Computed values

As measured, CdS (F-43m) at ambient pressure has a volume of 24.81 Å³/atom (diffraction). PET-MAD-S 1.6+D3(BJ) (machine-learned potential) gives zinc blende CdS (at 2 GPa) a cell volume per atom of 24 Å^3/atom.
In the lab, MgPd (Pm-3m) shows a volume of 15.78 Å³/atom (diffraction). PBEsol gives CsCl-type MgPd a cell volume per atom of 16 Å^3/atom.
Measurements on unstrained ZnSe (F-43m) find a volume of 22.76 Å³/atom (diffraction). PBE predicts that cubic ZnSe (-2% uniaxial strain along [001]) has a cell volume per atom of 24 Å^3/atom.
MACE-MPA-0 (machine-learned potential) predicts that L11 PtCu [R-3m] has a cell volume per atom of 14 Å^3/atom.
PBEsol predicts that TaSiC2 [P3m1] has a cell volume per atom of 12 Å^3/atom.
r2SCAN+rVV10 gives Tl3TaSe4 [I-43m] a cell volume per atom of 31 Å^3/atom.
As measured, ScPd3 (Pm-3m) has a volume of 15.50 Å³/atom (diffraction). PBEsol gives L12 ScPd3 a cell volume per atom of 15 Å^3/atom.
PBEsol predicts that Ga2AlN3 [P3m1] (-1% biaxial strain in the (0001) plane) has a cell volume per atom of 11 Å^3/atom.